Computed values

Pm₂O₃ in P-3m1, #164, neutral interstitial Li, 30-atom cell | HSE (remark: 4f levels left out) | calculated largest Eg near the Fermi energy: 4.183 eV | calculated electronic gap between occupied and empty levels: 0.000 eV
Lu₂Si₂O₇ in P2₁/m, #11 | HISS | calculated largest Eg near the Fermi energy: 7.913 eV | calculated electronic gap between occupied and empty levels: 7.913 eV [experiment: Lu2Si2O7 (C2/m): optical gap 7.15 eV (10 K, exciton peak in synchrotron VUV luminescence excitation)]
Mg₇PdC₄ in Immm, #71, close pair | HSE | calculated largest Eg near the Fermi energy: 0.339 eV | calculated electronic gap between occupied and empty levels: 0.000 eV
K2NaMnCl6 in I4/m, neutral Cl vacancy (2-fold site), 30-atom cell | r2SCAN+rVV10 | calculated largest Eg near the Fermi energy: 1.534 eV | calculated electronic gap between occupied and empty levels: 0.000 eV
wurtzite-stannite Cu₂ZnSiS₄ | r2SCAN+D3(BJ) | calculated largest Eg near the Fermi energy: 1.872 eV | calculated electronic gap between occupied and empty levels: 1.872 eV [experiment: band gap 3.1 eV (wurtz-stannite, indirect, E parallel to c, extrapolated to 0 K)]
SrAgTeF in P4/nmm, Sb substituting for Te, 1 in 8 | GGA-PBEsol | calculated largest Eg near the Fermi energy: 1.062 eV | calculated electronic gap between occupied and empty levels: 0.000 eV
MoO₃ in P1, #1, neutral O vacancy (site 9 of 12), 32-atom cell | DD-RSH-CAM | calculated largest Eg near the Fermi energy: 2.338 eV | calculated electronic gap between occupied and empty levels: 0.741 eV [experiment: undoped MoO3 (orthorhombic alpha-MoO3, Pnma): band gap 3.2 eV]
K₂Al₂O₃F₂ in C2/m, #12 | EV93 | calculated largest Eg near the Fermi energy: 4.703 eV | calculated electronic gap between occupied and empty levels: 4.703 eV
Na₄NiTeO₆ in P-1, #2, neutral Na vacancy (site 5 of 5), 48-atom cell | HSE | calculated largest Eg near the Fermi energy: 2.205 eV | calculated electronic gap between occupied and empty levels: 2.205 eV | net spin magnetization integrated over the cell: 7 Bohr magnetons | maximum local spin moment: 1.736 Bohr magnetons
HfGe₃O₈ in P2/m, #10, Ag atom occupying a Ge lattice site (site 2 of 2), 1 in 12 | B1WC | calculated largest Eg near the Fermi energy: 1.568 eV | calculated electronic gap between occupied and empty levels: 1.568 eV | net spin magnetization integrated over the cell: 1 Bohr magnetons | maximum local spin moment: 0.329 Bohr magnetons
kawazulite (Bi₂Te₂Se), Cd atom occupying a Bi lattice site, 1 in 14 | HSE06+D3(BJ) (remark: doubtful: the k-mesh, or the interpolation on it, may be too coarse) | calculated largest Eg near the Fermi energy: 0.885 eV [experiment: undoped Bi2Te2Se (R-3m): band gap 0.3 eV]
Sn₃O₄ in P2₁/c, #14, Cd atom occupying a Sn lattice site (6-fold site), 1 in 12 | HSE | calculated largest Eg near the Fermi energy: 1.627 eV | calculated electronic gap between occupied and empty levels: 0.000 eV [experiment: Sn3O4 (P21/c): band gap 2.46 eV (powder, nanostructure, UV-vis diffuse reflectance)]
Cd₅S₃Se₂ in Cm, #8, As atom occupying a S lattice site (site 1 of 2), 1 in 9 | r²SCAN | calculated largest Eg near the Fermi energy: 0.994 eV | calculated electronic gap between occupied and empty levels: 0.000 eV
HgMnF6 in R-3, neutral F interstitial, 32-atom cell | r²SCAN | calculated largest Eg near the Fermi energy: 1.367 eV | calculated electronic gap between occupied and empty levels: 1.289 eV
CdSn₄Se₅ in I4, #79 | MN15 | calculated largest Eg near the Fermi energy: 1.500 eV | calculated electronic gap between occupied and empty levels: 1.500 eV
CuInSiTe4 in I-4, Co substituting for Cu, 1 in 5 | GAM | calculated largest Eg near the Fermi energy: 0.376 eV | calculated electronic gap between occupied and empty levels: 0.000 eV